compound, symmetry, system, functional, remark, result, measured
Ti2Al2Hf2C5, R-3m, "B substituting for C (5-fold site), 1 in 15", LDA, -, average DOS within approximately ±0.4 eV of the Fermi level 0.197 states/eV per atom, -
SrMg2P2, P-3m1, "(11-20)-oriented surface, 6.4 Å film", mBEEF, -, E_vac − E_CBM 2.99 eV, -
Hf3Ti2S10, -, "Se substituting for S (site 3 of 5) in a sheet, 1 in 20", r2SCAN, -, E_vac − E_CBM 5.60 eV, -
TiTaRu6, P4/mmm, -, r2SCAN, -, lattice constant a 3.837 angstrom; lattice parameter c 7.769 angstrom, -
enargite Cu3AsS4, -, "Te at the S position (site 2 of 3), 1 in 16", r2SCAN, -, calculated widest DOS gap near the Fermi level EF 0.971 eV; calculated HOMO-LUMO energy gap ΔEHL 0.017 eV, undoped Cu3AsS4 (Pmn21): band gap 1.24 eV
EuPtGe, P213, "(001)-oriented surface, 9.7 Å film", HISS, doubtful: it includes the strain energy of another functional's geometry, specific surface energy 1.18 J m⁻², -
WSnS4, Pmmn, "nanosheet, 2 layers", optB86b-vdW, -, calculated band-gap energy 0.00 eV, -
Ti3TaSn2, P-3m1, -, PBEsol, -, average DOS within approximately ±0.2 eV of the Fermi level 0.761 states/eV per atom; G_VRH 55.76 GPa; Hill-averaged Young's modulus 147.5 GPa; elastic stiffness c11 219.9 GPa; elastic stiffness c12 115.1 GPa; elastic stiffness c13 82.97 GPa, -